At the the study of adsorption in HSE06+D4 (starting from r2SCAN's structures) level, AgCuSiS3 (010) in Cc (slab: large) shows an adsorption energy of CO by HSE06+D4 of -0.54 eV.
At the DFT-r2SCAN level, Zr4AlC2 in P6_3/mmc shows a bulk modulus of 130 GPa.
According to DFT-r2SCAN, Na2NiN in P-3m1 has a shear modulus of 29 GPa and a Young's modulus of 74 GPa.
According to DFT-r2SCAN, Tm2O2Se (thulium oxyselenide) in P-3m1 has a volume of 16.3 Å³ per atom.
According to DFT-HSE06, KBiO3 (potassium bismuthate) in P-31c has a calculated least direct gap of 2.81 eV, a calculated band gap with spin-orbit coupling of 2.81 eV, a density of 5.74 g/cm³ and an energy above competing phases of 6 meV/atom. Experiment gives KBiO3 (phase not stated) a band gap of 2.04 eV.
At the DFT-HSE06 level, Ga8Ti8O27S in P1 shows a calculated band gap of 3.91 eV.
According to DFT-r2SCAN, LuSc7RuPd5CuAu in P4/nmm has a shear modulus of 43 GPa and a Young's modulus of 114 GPa.
According to DFT-r2SCAN, MoIrSi in Pnma has a largest atomic moment of 0.61 μB, a magnetisation of 0.00 T, a size of the spin polarisation at Fermi level of 0.00 % and a lead of parallel spins over the best other order of -10 meV per magnetic atom.
At the DFT-r2SCAN level, LiCoV4O8 in R3m shows an energy of formation of -2.41 eV per atom.
According to r2SCAN with the RPA's correction, a neutral V_N center in MgZrN2 in R-3m has an energy of a vacancy of N with the RPA's correction of 3.69 eV.
At the DFT-r2SCAN level, Ba3In2O6 in I4/mmm shows a volume of 17.4 Å³ per atom. Experimentally, it has a volume of 17.33 Å³/atom (diffraction).
According to r2SCAN+rVV10, Ir8As8Te3Se5 in P1 has a volume of 18.4 Å³ per atom.
According to DFT-r2SCAN, NaMgZnBeScSe5 in R3m has a bulk modulus of 53 GPa.
At the the study of adsorption in HSE06+D4 (starting from r2SCAN+rVV10's structures) level, SbSe2 (31-2) in C2/m shows an adsorption energy of CO by HSE06+D4 of -0.24 eV.
According to B3LYP, RhBO3 in R-3c has an energy of formation of -1.86 eV per atom.
At the DFT-r2SCAN level, YScN2 in R-3m shows a shear modulus of 140 GPa and a Young's modulus of 336 GPa.